First-principles data

Ba2ZrGeO6 [#225] by r²SCAN => lowest optical phonon at the zone centre (negative if imaginary) 132.0 cm⁻¹
HgP2 [#12] by HISS => volume 22 Å³ per atom
ordered Ga0.5Al0.5P0.25Sb0.5As0.25 [#5] by WC => volume 25 Å³ per atom
YAgSSe [#35], +0.75% axial strain in the [010] direction by r²SCAN => lowest optical phonon at the zone centre (negative if imaginary) 33.65 cm⁻¹, mean electronic relative permittivity 7.458, long-wavelength refractive index (mean over directions) 2.731
Ga2NSb [#26] by r²SCAN (remark: without LO-TO splitting) => highest zone-center phonon 563 cm⁻¹
GeSi4C4Sn [I-4], -0.75% uniaxial strain along [001] by PBEsol (remark: without LO-TO splitting) => highest zone-center phonon 762 cm⁻¹
SiC [#194] by LDA => volume 8 Å³ per atom; vs experiment: SiC (R3m): volume 10.35 Å³/atom (diffraction)
MoNi6Al [#123] by HISS => theoretical band gap 0.0 eV